Simulation summary

Q: What does mBJ give for trigonal Te [P3₁21]?
A: The calculated lowest direct bandgap is 0.200 eV.
Experimentally, Te (P3121) has a band gap of 0.33 eV (0 K).

Task: estimate the PET-OMat-S (machine-learned potential) result for monoclinic TiIr₂NiSi₄ [Pm].
Answer: ΔEf -0.40 eV atom⁻¹

Task: estimate the MACE-MPA-0 (machine-learned potential) result for monoclinic B₆N₅P [Cm] (under biaxial strain of +1% in the (010) plane).
Answer: strain energy Es 2.883 meV/atom and mean in-plane stress σ∥ (positive = tensile) 6.578 GPa

Task: estimate the PBEsol result for trigonal ordered MgS₀.₇₅Te₀.₂₅ [P3m1].
Answer: Debye temperature (elastic) 272.5 K

Task: estimate the PBEsol result for tetragonal In₂AsBi [P-4m2].
Answer: average DOS within approximately ±0.2 eV of the Fermi level 0.423 states/eV per atom and average vF 9.758 10⁵ m/s

Q: What does CHGNet 0.3.0 (machine-learned potential) give for tetragonal TiTaNbC₃ [I4mm]?
A: The mean atomic volume is 11.0 Å3/atom.

Q: What does PBEsol give for rhombohedral KBe₂BO₃F₂ [R32] (at 5 GPa)?
A: The mean atomic volume is 9.9 Å3/atom.
Experimentally, KBe2BO3F2 (R-3c) at ambient pressure has a volume of 11.77 Å³/atom (298 K, diffraction).

Task: estimate the MACE-MPA-0 (machine-learned potential) result for trigonal ordered Sn₀.₂₅Ge₀.₇₅ [P3m1] (+1.5% shear, axes [1-100] and [0001]).
Answer: strain energy Es 0.525 meV/atom and tangential stress 0.426 GPa

Task: estimate the RPBE result for Ni.
Answer: average DOS within approximately ±0.2 eV of the Fermi level 1.712 states/eV per atom, average vF 2.777 10⁵ m/s, degree of spin polarisation around EF -79.18 %, G_Hill 90.09 GPa, Hill-averaged Young's modulus 232.1 GPa and elastic stiffness coefficient c11 256.8 GPa
Experimentally, it has a shear modulus of 78.5 GPa (mean of published measurements), a Young's modulus of 207 GPa (fcc, average) and a C11 of 261.2 GPa (0 K).

Q: What does PBE give for zincblende Sn₀.₅Ge₀.₅ (+2.25% shear, axes [110] and [001])?
A: The ⟨dNN⟩ is 2.678 Å, the distance from germanium to the closest atom in its first coordination shell is 2.678 Å and the largest Ge–ligand distance in the first coordination shell is 2.697 Å.

Q: What does PBE0 give for Mo2STe3 [P3m1]?
A: The calculated lowest direct bandgap is 1.526 eV.

Task: estimate the PBEsol result for cubic Hf₃InN₄ [Pm-3m].
Answer: mean atomic volume 11.8 Å3/atom

Task: estimate the WC result for orthorhombic PbCdSe₂ [Pmn2₁].
Answer: ΔEf -0.46 eV atom⁻¹

Task: estimate the LAK result for hexagonal TaAl₅ [P6₃22] (remark: doubtful).
Answer: average DOS within approximately ±0.4 eV of the Fermi level 0.424 states/eV per atom

Q: What does SevenNet-0+D3(BJ) (machine-learned potential) give for orthorhombic CuGaS₂ [Fdd2]?
A: The mean atomic volume is 18.3 Å3/atom.
Experiment gives CuGaS2 (I-42d) a volume of 18.72 Å³/atom (diffraction).

Q: What does r2SCAN give for Al2NP [P3m1] (+2% biaxial strain in the (0001) plane, other dimensions held)?
A: The strain energy Es is 9.974 meV/atom and the mean in-plane stress σ∥ (positive = tensile) is 5.251 GPa.